Computed values

| Formula | Symmetry | System | experimental value | Theory | Remark | Calculated E_g^dir [eV] |
|---|---|---|---|---|---|---|
| TiGeO4(010) surface | Cmmm, No. 65 | 13.0 Å film | - | PBE | - | 1.398 |
| tetragonal LaVO4 | I41/amd | - | - | HSE06 | - | 4.521 |
| Sn2Ge3SeTe4 | Cm | - | - | HSE06 | - | 0.505 |
| NaAgCl2(110) surface | P4/mmm, No. 123 | 11.0 Å film | - | LDA | - | 2.374 |
| HfTiO4 | C2 | (100) surface, 7.3 Å film | - | PBE | - | 3.050 |
| tetragonal LaOCl | P4/nmm, No. 129 | - | - | PBE | - | 4.144 |
| Li2TaNbO6(010) surface | Amm2, No. 38 | 13.1 Å film | - | HSE06@PBE | - | 5.400 |
| rhombohedral Al4C3 | R-3m | - | - | HSEsol | - | 2.897 |
| Sn2H | - | sheet, with Cl for the outermost H | - | r²SCAN+rVV10 | doubtful: the gap is so narrow that the bands may be crossed or inverted | 0.016 |
| Ta2O5 | Cmmm | (010) surface, 13.1 Å film | bulk Ta2O5 (Amm2): band gap 4.0 eV (powder, diffuse reflectance) | PBE | - | 1.950 |
| SnSi3C4(11-20) surface | P3m1, No. 156 | 6.4 Å film | - | LDA | - | 0.878 |
| MgZnO2 | Cm, No. 8 | - | MgZnO2 (alloy, P63mc): band gap 4.5 eV (film) | HSE03 | - | 3.515 |
| PbSnSSe(11-20) surface | R3m, No. 160 | 4.2 Å film | - | HSE06@PBE | - | 2.017 |
| RbBSe3 | P21/c | (010) surface, 6.1 Å film | - | HSE06@PBE | - | 2.912 |
| AlInN2(110) surface | P4/mmm, No. 123 | 8.8 Å film | Al0.5In0.5N (alloy, wurtzite, P63mc): optical gap 2.56 eV (film, sputtered on sapphire, degenerate n-type 10^20-10^21 cm-3, Burstein-Moss shifted) | PBEsol | - | 1.683 |
| GaAlInP3(11-20) surface | P3m1, No. 156 | 9.9 Å film | - | HSE06 | - | 1.993 |
| Na2ClBr | R-3m, No. 166 | - | - | HSE03 | - | 5.160 |
| GaGeTe | R-3m, No. 166 | isolated sheet, 2 layers | - | LDA | - | 0.478 |
| HfSiO4(010) surface | Cmmm, No. 65 | 16.3 Å film | - | HSE06@PBE | - | 3.345 |
| GaBNP | R3m, No. 160 | - | - | AM05 | - | 0.592 |
| rock salt KCl(110) surface | Fm-3m, No. 225 | 6.8 Å film | bulk KCl (NaCl type, Fm-3m): band gap 8.5 eV | r2SCAN | - | 4.910 |
| hexagonal GaN(10-10) surface | - | 11.2 Å film | bulk GaN (P63mc): band gap 3.36 eV (bulk) | r²SCAN+rVV10 | - | 1.764 |
| WMoS4 | Pmma | - | Mo0.5W0.5S2 (alloy, P63/mmc): smallest direct gap 1.86 eV (300 K, A exciton transition energy, exciton binding not added) | WC | - | 1.451 |
| cotunnite-type SrH2(001) surface | - | 7.2 Å film | - | r2SCAN | - | 3.652 |